Simulation summary

| Formula | Space group | Case | Method | Remark | Result | measured |
|---|---|---|---|---|---|---|
| Cu2NiCo5 | P2/m | - | PET-OMat-S (machine-learned potential) | - | V/N 11.1 Å3/atom | - |
| NaLiTaNbS6 | R3 | - | MACE-MPA-0 (machine-learned potential) | - | elastic constant C11 60.77 GPa; elastic constant C12 37.16 GPa; elastic constant C13 28.17 GPa; elastic constant C33 71.93 GPa; elastic constant C44 -10.01 GPa; highest Gamma-point phonon wavenumber of the calculated cell 438.8 cm^-1 | - |
| AgCoSb2 | P-3m1 | (10-10) surface plane, 7.0 Å slab | DFT (LDA) | - | work function φ 4.78 eV | - |
| AgCuBr2 | R3m | - | DFT-PBE | - | V/N 27.2 Å3/atom | - |
| ordered Ge0.5Si0.5O2 | P21/c | (010) surface plane, 8.7 Å slab | MACE-MPA-0 (machine-learned potential) | - | specific surface energy 0.95 J/m2 | - |
| MoHfN2 | P-6m2 | (11-20) surface plane, 3.6 Å slab | PW91 | - | near-Fermi-level density of states (DOS, window half-width ≈ 0.2 eV) 0.598 states/eV per atom | - |
| InGaS3 | R32 | (10-10) surface, 3.7 Å film | DFT-PBE | - | computed direct band gap 1.772 eV | bulk InGaS3 (P61): band gap = 2.73 eV (imaging spectroscopic ellipsometry) |
| SiGe2N4 | P21/m | (010) surface plane, 4.5 Å slab | WC | doubtful: it includes the strain energy of another functional's geometry | specific surface energy 2.43 J/m2 | - |
| SnPbS2 | Amm2 | - | HSE06@PBE | doubtful | computed direct band gap 1.781 eV | - |
| FeNi3 | Pmmn | - | DFT-PBE | - | cell parameter a 4.062 Å; unit cell dimension b 5.022 Å; unit cell dimension c 4.355 Å; density ρ 8.670 g cm⁻³; mean NN distance 2.489 Å; shortest interatomic distance 2.486 Å | - |
| ordered Sn0.5Ge1.5SiN4 | Imm2 | - | HSE06@PBE | - | computed max. energy gap near E_F 3.574 eV; computed E_gap (HOMO-LUMO) 3.574 eV | - |
| AuPd | - | (11-20)-oriented film, thickness ≈ 8 Å, Zn substituted for the outermost Au | DFT-PBEsol | - | near-Fermi-level density of states (DOS, window half-width ≈ 0.2 eV) 0.561 states/eV per atom | - |